## barium bismuth niobium oxide (Ba2BiNbO6) (R-3, #148), (0001) biaxial strain, ε = -1%
HISS results
theoretical minimum direct band gap: 3.677 eV
observed: Ba2BiNbO6 (double perovskite, R-3): smallest direct gap 3.24 eV (film, UV-vis transmission and reflection)

## YSi2TaO8 (I-4m2, #119)
DD-RSH-CAM results
theoretical minimum direct band gap: 6.778 eV